DFT results

1. diamond cubic Si, 2 GPa: spline MEAM (force field) volume per atom 19.6 Å^3/atom; vs expt.: Si (Fd-3m) at ambient pressure: volume = 20.02 Å³/atom (298 K, diffraction)
2. cubic LiF (space group No. 225), +1% uniaxial strain parallel to [001]: PBE volume per atom 8.6 Å^3/atom; vs expt.: unstrained LiF (Fm-3m): volume = 8.17 Å³/atom (diffraction)
3. L12 Pt<sub>3</sub>In: r2SCAN volume per atom 16.2 Å^3/atom; vs expt.: volume = 15.86 Å³/atom (diffraction)
4. cubic Lu<sub>3</sub>InP (space group No. 221): PET-OMAD-S (machine-learned potential) volume per atom 25.9 Å^3/atom